disilver selenide [Pn-3m, no. 224] by SOGGA11 -> cell volume per atom 36.9 Å³ per atom [expt.: Ag2Se (P212121): volume 19.86 Å³/atom (290 K, diffraction)]